According to AM05, the (001) surface of PtCuZn3 (space group C2/c) (4.3 Å film) has a computed energy gap of 0.00 eV.
According to DFT (PBEsol), a (001)-oriented CaSnS2 surface (space group P4/nmm, tetragonal) (11.4 Å film) has a computed energy gap of 0.70 eV.
Experimentally, TiSi (Pnma) has a band gap of 0 eV (metallic, no gap). At the PBEsol+DMFT level, TiSi (space group C2/c) shows a computed energy gap of 0.00 eV.
At the DSH level, AlGa3S4Se2 (space group Cm) shows a computed energy gap of 4.22 eV.
According to r²SCAN+SOC, Ca3PtGa3Sn2 (space group P-62m, hexagonal) has a computed energy gap of 0.00 eV.
At the hybrid DFT (HSE06) level, LuAu3 (space group Pmmn, orthorhombic) shows a computed energy gap of 0.00 eV.
When Zn0.6Mg0.4O (alloy, wurtzite, P63mc) is measured, the optical gap is 4.35 eV (film, 298 K, approximate, excitonic absorption edge, barrier layers, optical transmittance). At the DFT (r2SCAN) level, Mg2Zn3O5 (space group C2) shows a computed energy gap of 2.23 eV.
According to HSEsol, a (110)-oriented MnCo3Ga4 surface (space group P4/mmm, tetragonal) (5.9 Å film) has a computed energy gap of 0.00 eV.
At the DFT (r2SCAN) level, a (010)-oriented Sr4Ag surface (space group Fdd2, orthorhombic) (7.5 Å film) shows a computed energy gap of 0.00 eV.
At the rMS-RPBEl level, ScIrGa2 (space group Cmcm, orthorhombic) shows a computed energy gap of 0.00 eV.
According to HSEsol+SOC, a (110)-oriented SrReO3 surface (space group C2/m, monoclinic) (15.6 Å film) has a computed energy gap of 1.67 eV.
At the DFT (r2SCAN) level, a (001)-oriented La2PdAs surface (space group Cmcm, orthorhombic) (8.7 Å film) shows a computed energy gap of 0.00 eV.
According to GAM, a two-dimensional (2D) nanosheet of HfTi2Se6 (space group P-31m, trigonal) (1 layer) has a computed energy gap of 0.00 eV.
At the HISS level, the (101) surface of Y2Sc4Sn3O2 (space group I4/mmm) (12.8 Å film) shows a computed energy gap of 0.00 eV.
At the DFT (r2SCAN) level, the (11-20) surface of CuZnOS (space group P3m1) (10.0 Å film) shows a computed energy gap of 0.00 eV.
According to r²SCAN+rVV10, a (010)-oriented YScMn2CSi2 surface (space group Cm, monoclinic) (9.2 Å film) has a computed energy gap of 0.00 eV.
At the hybrid DFT (HSE06) level, a (110)-oriented Mg3HfAu4 surface (space group P4/mmm, tetragonal) (11.4 Å film) shows a computed energy gap of 0.00 eV.
According to r²SCAN+rVV10, the (100) surface of Ta6CrRu (space group I4/mmm) (4.5 Å film) has a computed energy gap of 0.00 eV.
At the hybrid DFT (HSE06) level, Ag4CuIn (space group P3m1, trigonal) shows a computed energy gap of 0.00 eV.
Experimentally, MgWO4 (P2/c) has a band gap of 4.06 eV (wolframite, monoclinic). According to hybrid DFT (HSE06), wolframite-type MgWO4 has a computed energy gap of 4.88 eV.
At the DFT (PBEsol) level, Hg2Zn7CdS4Se6 (space group Cm, monoclinic) shows a computed energy gap of 0.58 eV.
According to vdW-DF2, a (010)-oriented Tl4SSe surface (space group C2/m, monoclinic) (4.4 Å film) has a computed energy gap of 1.00 eV.
Experimentally, URuSn (P-62m) has a band gap of 0 eV (ZrNiAl type, a metal, no gap). According to OFR2, URuSn (space group P-62m, hexagonal) has a computed energy gap of 0.00 eV.
At the DFT (r2SCAN) level, a (11-20)-oriented Ti3TaC2N2 surface (space group R-3m, rhombohedral) (7.6 Å film) shows a computed energy gap of 0.00 eV.
At the DFT (PBEsol) level, a (110)-oriented Au5Cu4Ge surface (space group P4/mmm, tetragonal) (4.4 Å film) shows a computed energy gap of 0.00 eV.
At the HISS level, AgIn (space group P21/m) shows a computed energy gap of 0.00 eV.
At the hybrid DFT (HSE06) level, Ba4GaGe7 (space group P-6m2) shows a computed energy gap of 0.00 eV.
In the lab, MgZn2O3 (alloy, P63mc) shows a band gap of 3.99 eV (film, optical transmission). According to hybrid DFT (HSE06), a (10-10)-oriented MgZn2O3 surface (space group P-3m1, trigonal) (7.8 Å film) has a computed energy gap of 2.46 eV.
At the DFT (PBEsol) level, SnSiO4 (space group Pmmm, orthorhombic) shows a computed energy gap of 1.71 eV.
According to DFT (r2SCAN), a (11-20)-oriented Co2AgCu surface (space group R-3m, rhombohedral) (5.2 Å film) has a computed energy gap of 0.00 eV.
According to HISS, a (010)-oriented BaAg2Te2 surface (space group Pnma, orthorhombic) (9.2 Å film) has a computed energy gap of 2.13 eV.
At the DFT (PBEsol) level, a (110)-oriented TaAu5 surface (space group P4/mmm, tetragonal) (8.2 Å film) shows a computed energy gap of 0.00 eV.